Si-XII; MACE-MPA-0 (machine-learned potential) (remark: doubtful: this method may have relaxed the cell to another structure than the given one); shear modulus (Hill average) 49.93 GPa; Young's modulus (Hill average) 119.9 GPa; energy relative to the diamond structure 139.6 meV/atom; Poisson's ratio (Hill average) 0.201; Vickers hardness (empirical estimate) 7.539 GPa; longitudinal speed of sound in a polycrystal 7.256 km/s [measured: Si (Fd-3m): shear modulus 66.6 GPa (isotropic aggregate from single-crystal elastic constants), Young's modulus 162 GPa, Poisson's ratio 0.279, microindentation hardness 1150 kgf/mm², or 11.28 GPa, longitudinal speed of sound 9.2 km/s]
Ag3Au3Sn2 (Pm, no. 6); SevenNet-0 (machine-learned potential); shear modulus (Hill average) 6.10 GPa; Young's modulus (Hill average) 17.80 GPa; Poisson's ratio (Hill average) 0.459; longitudinal speed of sound in a polycrystal 2.570 km/s; transverse speed of sound in a polycrystal 0.710 km/s; elastic Debye temperature 89.19 K
Nb4TaN5 (C2/m, no. 12); PET-OMat-S (machine-learned potential); shear modulus (Hill average) 104.1 GPa; Young's modulus (Hill average) 278.0 GPa; Poisson's ratio (Hill average) 0.335; longitudinal speed of sound in a polycrystal 6.706 km/s; transverse speed of sound in a polycrystal 3.342 km/s; elastic Debye temperature 500.6 K
TaSiC2 (P3m1, no. 156); MACE-MPA-0 (machine-learned potential); shear modulus (Hill average) 35.64 GPa; Young's modulus (Hill average) 100.7 GPa; elastic constant C11 301.3 GPa; elastic constant C12 126.4 GPa; elastic constant C13 125.9 GPa; elastic constant C33 361.4 GPa
InAlAsP (Pmm2); DFT-PBEsol; shear modulus (Hill average) 34.92 GPa; Young's modulus (Hill average) 89.77 GPa; Poisson's ratio (Hill average) 0.285; Vickers hardness (empirical estimate) 5.272 GPa; longitudinal speed of sound in a polycrystal 5.213 km/s
AuCdSn2 (P-6m2, no. 187); SevenNet-l3i5 (machine-learned potential); shear modulus (Hill average) 6.95 GPa; Young's modulus (Hill average) 19.95 GPa; elastic constant C11 61.79 GPa; elastic constant C12 53.48 GPa; elastic constant C13 41.79 GPa; elastic constant C33 64.97 GPa
ilmenite NaNbO3; DFT-r2SCAN; shear modulus (Hill average) 43.51 GPa; Young's modulus (Hill average) 111.9 GPa; elastic constant C11 214.2 GPa; elastic constant C12 104.4 GPa; elastic constant C13 32.62 GPa
LiInTe2 (Imma, no. 74); DFT-PBEsol; shear modulus (Hill average) 15.31 GPa; Young's modulus (Hill average) 40.72 GPa; energy relative to the R-3m order 18.80 meV/atom; Poisson's ratio (Hill average) 0.330; longitudinal speed of sound in a polycrystal 3.174 km/s; transverse speed of sound in a polycrystal 1.601 km/s
YIn2AlN4 (I4/mmm, no. 139); MACE-MPA-0 (machine-learned potential); shear modulus (Hill average) 93.98 GPa; Young's modulus (Hill average) 239.0 GPa; elastic constant C11 253.1 GPa; elastic constant C12 110.7 GPa; elastic constant C13 133.1 GPa; elastic constant C33 331.4 GPa
Ga3Al3As5Bi (P3m1, no. 156); PET-OMat-S (machine-learned potential); shear modulus (Hill average) 32.29 GPa; Young's modulus (Hill average) 81.24 GPa; elastic constant C11 100.6 GPa; elastic constant C12 33.15 GPa; elastic constant C13 30.78 GPa; elastic constant C33 113.4 GPa
HfTiMo2Si4 (Pm, no. 6); PET-OMat-S (machine-learned potential); shear modulus (Hill average) 90.86 GPa; Young's modulus (Hill average) 231.6 GPa
AlTaCl8 (P2, no. 3); PET-OMat-S+D3(BJ) (machine-learned potential); shear modulus (Hill average) 3.81 GPa; Young's modulus (Hill average) 9.60 GPa; Poisson's ratio (Hill average) 0.260
Ga6As (R-3m, no. 166); PET-OMAD-S (machine-learned potential); shear modulus (Hill average) 21.54 GPa; Young's modulus (Hill average) 55.49 GPa; elastic constant C11 78.99 GPa; elastic constant C12 33.90 GPa; elastic constant C13 25.68 GPa; elastic constant C33 66.94 GPa
Co5CuSn2 (Pmm2, no. 25); PET-OMat-S (machine-learned potential); shear modulus (Hill average) 45.46 GPa; Young's modulus (Hill average) 123.2 GPa
Ca3SnO (Pm-3m, no. 221), with the lattice vectors of Sr3SnO; optB86b-vdW; shear modulus (Hill average) 29.34 GPa; Young's modulus (Hill average) 61.34 GPa; elastic constant C11 51.05 GPa; elastic constant C12 8.21 GPa; elastic constant C44 36.22 GPa
Hg2STe (P-4m2, no. 115); Stillinger-Weber (force field); shear modulus (Hill average) 16.48 GPa; Young's modulus (Hill average) 44.65 GPa; elastic constant C11 68.72 GPa; elastic constant C12 36.84 GPa; elastic constant C13 44.87 GPa; elastic constant C33 71.01 GPa
Zr2V2WRe (C2/m); PET-OMAD-S (machine-learned potential); shear modulus (Hill average) 45.38 GPa; Young's modulus (Hill average) 125.5 GPa
PtSeS (P-3m1, no. 164); PBE+D3(BJ); shear modulus (Hill average) 46.67 GPa; Young's modulus (Hill average) 113.2 GPa; elastic constant C11 208.4 GPa; elastic constant C12 63.59 GPa; elastic constant C13 37.91 GPa; elastic constant C33 49.83 GPa
TlGaF4 (I-4m2); DFT (LDA); shear modulus (Hill average) 11.32 GPa; Young's modulus (Hill average) 30.70 GPa; elastic constant C11 57.27 GPa; elastic constant C12 30.34 GPa; elastic constant C13 28.56 GPa
Sn4GeSi7 (Pm, no. 6); PET-OMAD-S (machine-learned potential); shear modulus (Hill average) 32.08 GPa; Young's modulus (Hill average) 82.47 GPa
Al3PAs2 (P63mc, no. 186); PET-OMat-S+D3(BJ) (machine-learned potential); shear modulus (Hill average) 41.39 GPa; Young's modulus (Hill average) 105.5 GPa; elastic constant C11 138.2 GPa; elastic constant C12 55.49 GPa; elastic constant C13 38.59 GPa; elastic constant C33 158.5 GPa
MgSiO3 (C2/m); rigid-ion Morse (force field); shear modulus (Hill average) 81.19 GPa; Young's modulus (Hill average) 205.2 GPa; Poisson's ratio (Hill average) 0.264; longitudinal speed of sound in a polycrystal 8.777 km/s; transverse speed of sound in a polycrystal 4.972 km/s; elastic Debye temperature 760.2 K [measured: MgSiO3 (Pbca): Poisson's ratio 0.215 (295 K, Voigt-Reuss-Hill average of measured elastic constants); MgSiO3 (Pnma): transverse speed of sound 6.56 km/s (isotropic average of Brillouin elastic constants); MgSiO3 (enstatite, Pbca): Debye temperature 731 K (298 K, from elastic constants, from room-temperature elastic moduli); MgSiO3 (enstatite, orthorhombic pyroxene): shear modulus 75.7 GPa (298 K, isotropic average); MgSiO3 (perovskite, Pnma): longitudinal speed of sound 11.1 km/s (298 K); MgSiO3 (phase not stated): Young's modulus 90 GPa (ceramic)]
Ni8Ge3Si5 (Cm, no. 8); PET-OMat-S (machine-learned potential); shear modulus (Hill average) 57.47 GPa; Young's modulus (Hill average) 153.1 GPa
CoCuAl2 (P4/mmm, no. 123); MACE-MPA-0 (machine-learned potential); shear modulus (Hill average) 70.94 GPa; Young's modulus (Hill average) 184.9 GPa; elastic constant C11 219.6 GPa; elastic constant C12 124.4 GPa; elastic constant C13 131.0 GPa; elastic constant C33 199.1 GPa